DFT results

Q: What does r²SCAN give for IrPSe [P2$_1$/c] (no spin)?
A: The volume is 17 Å³/atom.

Q: What does r²SCAN give for CoRhSi$_2$ [P2$_1$]?
A: The volume is 12 Å³/atom.

Q: What does r2SCAN+rVV10 give for GdAlBr [P-3m1]?
A: The volume is 27 Å³/atom.

Q: What does r²SCAN give for LiCaVO$_4$ [Imma]?
A: The volume is 13 Å³/atom.

Task: estimate the r2SCAN+rVV10 result for Rb$_2$YBiS$_4$ [P2/m].
Answer: volume 28 Å³/atom

Q: What does r2SCAN+rVV10 give for TlLuMg3S5 [R3m]?
A: The volume is 23 Å³/atom.

Task: estimate the r2SCAN+rVV10 result for SbO$_2$F [C2/m].
Answer: volume 13 Å³/atom

Q: What does r²SCAN give for ScIrGe$_2$ [Pnma]?
A: The volume is 17 Å³/atom.

Task: estimate the r²SCAN result for CaTi2O4 [I4122].
Answer: volume 12 Å³/atom
In experiments on CaTi2O4 (Cmcm), the volume is 10.87 Å³/atom (diffraction).

Task: estimate the r²SCAN result for Th$_2$NiBi$_2$F$_2$ [P-4m2].
Answer: volume 21 Å³/atom

Q: What does r²SCAN give for LiCa2AlGe2 [Pmc21]?
A: The volume is 21 Å³/atom.

Q: What does r²SCAN give for GdThSi$_4$ [P6/mmm]?
A: The volume is 20 Å³/atom.